DFT results

| formula | symmetry | theory | E$_f$ [eV per atom] | expt. |
|---|---|---|---|---|
| G-phase Fe$_{16}$Nb$_6$Si$_7$ | - | r2SCAN | -0.3 | - |
| trigonal Ac$_3$MnNi$_2$O$_9$ | P-3m1, trigonal | r2SCAN+U | -2.7 | - |
| Rb3Pb2Br3Cl4 | Imm2 | r2SCAN+rVV10 | -1.7 | - |
| Zr6Pd16Al7 | Fm-3m | r2SCAN | -0.9 | - |
| monoclinic O$_8$P$_2$PuRb$_3$ | C2/m, monoclinic | r2SCAN+U | -2.8 | - |
| CaIr2Al2 | P4/nmm | r2SCAN | -0.8 | - |
| monoclinic Mg$_2$PaRb$_3$Se$_6$ | C2/m, monoclinic | r2SCAN+rVV10 | -1.5 | - |
| rhombohedral CrGa$_2$O$_6$V | R3, rhombohedral | r2SCAN+U | -2.3 | - |
| BiCuSnS4 | Imma | r2SCAN | -0.4 | - |
| cubic PuRu$_2$Sn | Fm-3m, cubic | r2SCAN | -0.3 | - |
| tetragonal K$_2$TaCl$_6$ (potassium hexachlorotantalate(IV)) | I4/mmm, tetragonal | r2SCAN+rVV10 | -2.0 | K2TaCl6 (Fm-3m): formation enthalpy -1684 kJ/mol (powder, 298.15 K, National Bureau of Standards evaluation of thermochemical measurements) |
| cubic As$_4$Si$_3$ | P-43m, cubic | r2SCAN | -0.1 | - |
| hexagonal AlBaCu$_2$ | P6$_3$/mmc, hexagonal | r2SCAN | -0.2 | - |
| La3ZnGa2 | P-3m1 | r2SCAN | -0.5 | - |
| hexagonal KLaSe$_2$ | P6$_3$/mmc, hexagonal | r2SCAN+rVV10 | -2.1 | - |
| monoclinic Fr$_2$Li$_2$P$_2$S$_6$ | C2/m, monoclinic | r2SCAN+rVV10 | -1.0 | - |
| tetragonal Mn$_2$SiW | P4/mmm, tetragonal | r2SCAN | 0.0 | - |
| rhombohedral C$_2$Sc$_3$ | R-3c, rhombohedral | r2SCAN | -0.5 | - |
| rhombohedral BiBO$_3$ (bismuth orthoborate) | R-3c, rhombohedral | r2SCAN | -2.0 | - |
| tetragonal NiP$_2$SrTi | I-4m2, tetragonal | r2SCAN | -1.1 | - |
| monoclinic PdSe$_2$Ti | C2/m, monoclinic | r2SCAN+rVV10 | -0.9 | - |
| Zn3Ga2(SeO3)6 | P21/c | r2SCAN | -1.2 | - |
| tetragonal CuGa$_{10}$La$_2$ | I4/mmm, tetragonal | r2SCAN | -0.5 | - |
| monoclinic Mn$_5$Si | C2/m, monoclinic | r2SCAN | -0.1 | - |
| triclinic Pd$_4$Sb | P-1, triclinic | r2SCAN | -0.4 | - |
| tetragonal Pt$_2$RhZn$_5$ | I4/mmm, tetragonal | r2SCAN | -0.5 | - |
| triclinic C$_4$H$_5$O$_4$NS | P-1, triclinic | r2SCAN+rVV10 | -0.5 | - |
| monoclinic Ba$_3$Te$_4$Y | P2/c, monoclinic | r2SCAN+rVV10 | -1.9 | - |
| monoclinic C$_7$H$_8$N$_2$S | P2$_1$/c, monoclinic | r2SCAN+rVV10 | -0.1 | - |
| SrLa2Cu2 | P4/mbm | r2SCAN | 0.0 | - |
| tetragonal CaGe$_2$Rh$_2$ | P4/nmm, tetragonal | r2SCAN | -0.8 | - |
| monoclinic La$_2$Ni$_3$Si$_2$ | P2$_1$/c, monoclinic | r2SCAN | -0.7 | - |